Within DFT (PBEsol), an isolated sheet of BiSbSe$_{3}$ is found to have a calculated minimum direct energy gap of 1.024 eV.
BaPbZr$_{2}$O$_{6}$ [P4/mmm] (uniaxial strain ∥ [110]: +3%, transverse dimensions constant) was studied in DFT (PBEsol), where its mean nearest-neighbor separation equals 2.264 Å, its shortest bond length from Pb to its first coordination sphere equals 2.947 Å and its longest Pb–neighbour distance in the first coordination sphere equals 3.036 Å.
Within hybrid DFT (HSE06), ordered Al$_{0.5}$In$_{0.5}$Sb [R3m] (remark: doubtful: it includes the strain energy of another functional's geometry) is found to have a ΔE relative to the P$\bar{4}$m2 configuration of 8.622 meV/atom.
spinel Na$_{2}$WO$_{4}$ (pressure: 10 GPa) was studied in DFT (PBE), where its unit cell dimension a equals 8.842 Å, its volumetric mass density equals 5.646 g/cm^3, its mean nearest-neighbor separation equals 1.932 Å, its shortest bond length from Na to its first coordination sphere equals 2.284 Å, its longest Na–neighbour distance in the first coordination sphere equals 2.284 Å and its volumetric strain equals -12.65 %. As measured, Na2WO4 (Fd-3m) at ambient pressure has a = 9.13 Å (298 K, diffraction).
Within DFT (PBE), Ge5SiN8 [I-4] (remark: doubtful: it includes the strain energy of another functional's geometry) is found to have a ΔE$_{f}$ of -0.2 eV per atom.
Within CHGNet 0.3.0 (machine-learned potential), BiSbO$_{4}$ [Cmmm] (uniaxial [001] strain of +2.4%) is found to have a cell volume per atom of 15 Å^3/atom. When unstrained BiSbO4 (C2/c) is measured, the volume is 12.86 Å³/atom (293 K, diffraction).
Sb$_{2}$Te$_{3}$ [R$\bar{3}$m] (+1% biaxial strain parallel to (0001)) was studied in r2SCAN+D3(BJ), where its strain energy equals 1.463 meV/atom and its average in-plane normal stress (+ tensile, − compressive) equals 0.727 GPa.
Within DFT (r2SCAN), BeCdSi2P4 [I-4] is found to have a cell volume per atom of 19 Å^3/atom.
Within PBE+D3(BJ), Ag$_{3}$AuI$_{4}$ [P3m1] (-0.5% biaxial strain parallel to (0001)) is found to have a cell volume per atom of 30 Å^3/atom.
Within SevenNet-l3i5 (machine-learned potential), HgBa2CuO4 [P4/mmm] is found to have a cell volume per atom of 19 Å^3/atom.
Within HSE06@PBE, MgCd2ZnTe4 [Cm] (+4.5% shear strain between [100] and [010]) is found to have a calculated energy band gap of 1.8 eV.
Within DFT (PBEsol), ordered Hg$_{0.5}$Zn$_{0.5}$Se$_{0.25}$S$_{0.25}$Te$_{0.5}$ [P3m1] (uniaxial [0001] strain of -1.5%) is found to have a strain energy of 1.599 meV/atom and a uniaxial stress (tension positive) of -1.188 GPa.
BaSb2O6 [P-31m] (+2.4% biaxial strain in the (0001) plane) was studied in DFT (PBEsol), where its cell volume per atom equals 16 Å^3/atom. In experiments on unstrained BaSb2O6 (P-31m), the volume is 15.59 Å³/atom (294 K, diffraction).
Within DFT (PBEsol), kesterite Cu$_{2}$ZnSnSe$_{4}$ (uniaxial [110] strain of -2%) is found to have a calculated energy band gap of 0.0 eV. Measurements on unstrained Cu2ZnSnSe4 (I-4) find a band gap of 1.0 eV.
antifluorite Mg2Ge [Fm-3m] was studied in DFT (LDA), where its cell volume per atom equals 21 Å^3/atom.
Ta$_{2}$CrC$_{3}$ [Immm] was studied in DFT (PBEsol), where its cell volume per atom equals 10 Å^3/atom.